Si₆GeC₅ (P31m, trigonal), substitutional bismuth on the silicon site (Bi(Si)) (site 2 of 3), 5.56% Bi-doped
functional: DFT-PBE
remark: doubtful: the moment doesn't fit the electron count, so bands are partly filled on this k-mesh
cell spin magnetic moment: 0.775 μB
maximum local spin moment: 0.097 μB

PdAuSn8 (C222)
functional: PET-OMat-S (machine-learned potential)
mean atomic volume: 25.7 Å³/atom

GeAsSe, substitutional aluminum on the germanium site (Al(Ge)) (site 2 of 2) in a sheet, 1-in-8 replacement
functional: HSE03
computed max. energy gap near EF: 2.191 eV
computed energy of the lowest unoccupied state relative to the highest occupied state: 0.107 eV
cell spin magnetic moment: 1 μB
maximum local spin moment: 0.077 μB

AlV₂B₂ (Cmmm, orthorhombic)
functional: DFT-r2SCAN
lattice parameter a: 2.973 Å
lattice parameter b: 11.13 Å
c lattice constant: 3.095 Å
ρ_calc: 4.878 g/cm³
average nearest-neighbor distance ⟨dNN⟩: 2.064 Å
average distance from V to its 6 nearest neighbors: 2.251 Å

BiSb₃SeTe₅ (010) (Cm, monoclinic), film 4.3 angstroms in thickness
functional: HSE06@PBE
computed energy band gap: 2.13 eV

ordered CdSe₀.₅Te₀.₅ (11-20) (P3m1, trigonal), film 4.4 angstroms in thickness
functional: SCAN
remark: doubtful: it includes the strain energy of another functional's geometry
surface formation energy: 0.24 J/m2

PbSb₂O₆ (P-31m, trigonal)
functional: DFT-PBE
remark: doubtful
formation energy per atom: -1.44 eV per atom

BiCsO₃ (Pm-3m, cubic)
functional: PBE+D3(BJ)
mean atomic volume: 17.4 Å³/atom

ordered Cs₀.₅Li₁.₅S (P-3m1, trigonal), substitutional phosphorus on the sulfur site (P(S)), 1-in-12 replacement
functional: DFT-HSE06
remark: doubtful
computed max. energy gap near EF: 1.358 eV

LiInO2 (I41/amd)
functional: LAK
computed max. energy gap near EF: 2.670 eV
computed energy of the lowest unoccupied state relative to the highest occupied state: 2.670 eV
lab value: optical gap 4.0 eV (from a Tauc plot, at an unstated temperature, by diffuse reflectance, on a powder)

Mn₃P₂ (C2/m, monoclinic), neutral manganese vacancy (V(Mn)) (11-fold site), 30 atoms per supercell
functional: r2SCAN+rVV10
average DOS within approximately ±0.4 eV of the Fermi level: 0.635 states/eV per atom
spin polarisation near the Fermi level: -4.53 %
cell spin magnetic moment: 41.73 μB
maximum local spin moment: 3.014 μB

HfZrO4 (Pc), neutral O vacancy (site 3 of 4), 24-atom cell, from the pure elements
functional: DFT-PBE
energy of formation: 6.00 eV

ZnBa₃P₂S (110) (P4/mmm, tetragonal), film 9.9 angstroms in thickness
functional: DFT-PBE
surface formation energy: 0.32 J/m2

C15 Al₂Y
functional: DFT-PBE
remark: doubtful
average DOS within approximately ±0.4 eV of the Fermi level: 0.505 states/eV per atom

cubic perovskite MgKF₃, neutral fluorine vacancy (V(F)), 40 atoms per supercell
functional: PBE0
computed max. energy gap near EF: 6.421 eV
computed energy of the lowest unoccupied state relative to the highest occupied state: 2.704 eV
cell spin magnetic moment: 1 μB
maximum local spin moment: 0.020 μB

InSc3O6 (R3)
functional: DFT-PBEsol
formation energy per atom: -3.12 eV per atom

chalcopyrite CdGeP₂ (110), film 8.1 angstroms in thickness
functional: DFT-PBEsol
computed minimum direct energy gap: 1.008 eV
lab value: bulk CdGeP2 (chalcopyrite, I-42d): band gap 1.8 eV (298 K)

SnTiHf₂Pb₄O₁₂ (I4mm, tetragonal)
functional: DFT-PBE
electron effective mass m*: 0.31 m_e

HfPtSi (F-43m), (110) surface, 6.5 Å film
functional: DFT-PBE
surface formation energy: 2.06 J/m2

NbAlN₂ (11-20) (R-3m, rhombohedral), film 5.7 angstroms in thickness
functional: DFT-PBE
workfunction: 3.89 eV

montroydite (HgO) (Pnma, orthorhombic), neutral oxygen vacancy (V(O)), in the mercury-rich limit, using a cell of 32 atoms
functional: DFT (LDA)
remark: doubtful: it includes the strain energy of another functional's geometry
energy of formation: 1.30 eV

Ni₂Co₃Si₁₀ (C2/m, monoclinic), substitutional bismuth on the silicon site (Bi(Si)) (site 5 of 5), 1-in-30 replacement
functional: DFT-PBEsol
average DOS within approximately ±0.4 eV of the Fermi level: 0.228 states/eV per atom

AgLiF₂ (110) (Pmn2₁, orthorhombic), film 8.5 angstroms in thickness
functional: DFT (LDA)
valence band maximum below the vacuum level: 6.81 eV

Na4Br3Cl (Pm-3m)
functional: DFT-PBEsol
ρ_calc: 3.026 g/cm³
average nearest-neighbor distance ⟨dNN⟩: 2.931 Å
lattice parameter a: 5.862 Å
average distance from Cl to its 6 nearest neighbors: 2.931 Å
average distance from Br to its 6 nearest neighbors: 2.931 Å